{"formula": "barium strontium oxide BaSrO4", "sg": "Pmmm, No. 47", "case": "1:1 superlattice", "xc": "r2SCAN", "mean distance from Ba to its 8 nearest neighbours [Å]": 2.664}
{"formula": "Rb2LaBiTe2S2", "sg": "P2/m, No. 10", "xc": "BLYP", "formation energy [eV/atom]": -1.23}
{"formula": "magnesium cadmium zinc oxide Mg2CdZn2O5", "sg": "I-4m2, No. 119", "xc": "LDA", "volume [Å³/atom]": 12.4}
{"formula": "ScAgSSe", "sg": "Cm, No. 8", "xc": "PBEsol", "hole mass (harmonic mean over directions) [m_e]": 0.270, "shear modulus (Hill average) [GPa]": 21.74, "Young's modulus (Hill average) [GPa]": 59.22, "Poisson's ratio (Hill average)": 0.362, "longitudinal speed of sound in a polycrystal [km/s]": 4.264}
{"formula": "Rb4AlGa3Si2Ge2", "sg": "Imm2", "xc": "r2SCAN-L", "theoretical smallest direct gap [eV]": 0.290}
{"formula": "AgAlSiSe4", "sg": "I-4, No. 82", "xc": "optB86b-vdW", "formation energy [eV/atom]": -0.50}
{"formula": "Ca2ZnAl", "sg": "Cmcm", "xc": "HSE12s", "theoretical band gap [eV]": 0.00}
{"formula": "manganese zirconium fluoride MnZrF6", "sg": "R-3, No. 148", "case": "lattice fixed to that of MnVF6", "xc": "HSE06+BSE", "binding energy of the lowest direct exciton [eV]": 1.656, "energy of the lowest bright exciton [eV]": 3.898, "refractive index at 589 nm with excitons": 1.600}
{"formula": "calcium hafnium nitride CaHfN2", "sg": "R-3m, No. 166", "xc": "PET-OMAD-S (machine-learned potential)", "shear modulus (Hill average) [GPa]": 137.7, "Young's modulus (Hill average) [GPa]": 325.1, "elastic constant C11 [GPa]": 376.5, "elastic constant C12 [GPa]": 81.97, "elastic constant C13 [GPa]": 63.25, "elastic constant C33 [GPa]": 355.5}
{"formula": "intermetallic Ti2CuAg3", "sg": "P-6m2, No. 187", "case": "(11-20) in-plane biaxial strain of +0.75%", "xc": "TM", "volume [Å³/atom]": 15.9}
{"formula": "lithium iron fluoride LiFeF6", "sg": "P312, No. 149", "case": "lattice fixed to that of LiRuF6", "xc": "PBEsol", "remark": "doubtful: two programs disagree under PBEsol", "largest spin moment on one atom [μB]": 2.222}
{"formula": "Cd5SnS4Te2", "sg": "P3m1, No. 156", "xc": "PET-OMat-S (machine-learned potential)", "formation energy [eV/atom]": -0.47}
{"formula": "NiAsTe", "sg": "Pmn21, No. 31", "xc": "r2SCAN", "remark": "without LO-TO splitting", "highest zone-center phonon [cm-1]": 234}
{"formula": "InGa2PAs2", "sg": "Cm", "xc": "PET-OMat-S (machine-learned potential)", "lowest optical phonon at the zone centre (negative if imaginary) [cm⁻¹]": 59.72, "mean lattice thermal conductivity at 300 K [W/(m K)]": 16.74, "mean lattice thermal conductivity at 300 K with a single isotope of each element [W/(m K)]": 16.86}
{"formula": "Ga3Al5As4Sb4", "sg": "R3m, No. 160", "xc": "PET-OMAD-S (machine-learned potential)", "bulk modulus [GPa]": 56}
{"formula": "thallium bismuth selenide TlBiSe2", "sg": "R3m, No. 160", "xc": "HSE06", "lattice constant a [Å]": 4.227, "lattice constant c [Å]": 23.68, "density [g/cm³]": 7.770, "mean distance to the nearest neighbour [Å]": 3.005}
{"formula": "MoW3", "sg": "Immm", "case": "-2% biaxial strain in the (010) plane", "xc": "PET-OMat-S (machine-learned potential)", "remark": "without LO-TO splitting", "highest zone-center phonon [cm-1]": 260}
{"formula": "sodium thallium chloride Na2TlCl3", "sg": "Immm, No. 71", "xc": "PBEsol", "static dielectric constant": 15.0}
{"formula": "Ag2ZnSiSSe3", "sg": "Cm, No. 8", "xc": "PBEsol", "lowest optical phonon at the zone centre (negative if imaginary) [cm⁻¹]": 39.22}
{"formula": "GaAl2BAs4", "sg": "P3m1", "xc": "PET-MAD-S 1.6 (machine-learned potential)", "shear modulus (Hill average) [GPa]": 48.82, "Young's modulus (Hill average) [GPa]": 121.1, "elastic constant C11 [GPa]": 141.5, "elastic constant C12 [GPa]": 48.27, "elastic constant C13 [GPa]": 32.80, "elastic constant C33 [GPa]": 192.4}
{"formula": "cobalt silicide Co3Si", "sg": "Fm-3m, No. 225", "xc": "optB88-vdW", "magnetic moment [μB/atom]": 0.89}
{"formula": "TaCr2", "sg": "Fd-3m", "case": "+2% uniaxial strain along [111]", "xc": "MN12-SX", "density of states within about 0.2 eV of the Fermi level [states/eV per atom]": 0.481}
{"formula": "Lu2Si2O7", "sg": "C2/m", "xc": "HSE06", "formation energy [eV/atom]": -3.40}
{"formula": "CrTiCoSi", "sg": "F-43m", "xc": "r2SCAN", "remark": "doubtful: the run may have ended in a false, metastable or unconverged electronic or spin state", "bulk modulus [GPa]": 164}
{"formula": "CdSnAsSb", "sg": "R3m, No. 160", "case": "uniaxial strain ε = +3% along [0001]", "xc": "r2SCAN", "remark": "without LO-TO splitting", "highest zone-center phonon [cm-1]": 221}
{"formula": "intermetallic TaAu5", "sg": "C2/m, No. 12", "xc": "r2SCAN+SOC", "density of states within about 0.2 eV of the Fermi level [states/eV per atom]": 0.424}
{"formula": "cesium vanadium oxide Cs3VO4", "sg": "I-42m, No. 121", "xc": "r2SCAN", "volume [Å³/atom]": 25.7}
{"formula": "α-Ta2C", "sg": "P-3m1", "xc": "PBEsol", "remark": "without LO-TO splitting", "highest zone-center phonon [cm-1]": 666}
{"formula": "IrRh4Al5", "sg": "P4/m", "xc": "LAK", "remark": "doubtful: it includes the strain energy of another functional's geometry", "formation energy [eV/atom]": -1.12}
{"formula": "Zr3TaC2N2", "sg": "R-3m, No. 166", "case": "(0001) in-plane biaxial strain of +3%", "xc": "LDA", "theoretical band gap [eV]": 0.00}
{"formula": "indium lead chloride In2PbCl6", "sg": "R3, No. 146", "case": "lattice fixed to that of In2PbBr6", "xc": "r2SCAN", "lowest optical phonon at the zone centre (negative if imaginary) [cm⁻¹]": 34.46, "mean electronic relative permittivity": 3.209, "long-wavelength refractive index (mean over directions)": 1.791, "birefringence (extraordinary less ordinary index)": 0.013}
{"formula": "ilmenite LiNbO3", "xc": "SevenNet-l3i5 (machine-learned potential)", "volume [Å³/atom]": 11.7, "expt.": "volume 11.26 Å³/atom (diffraction)"}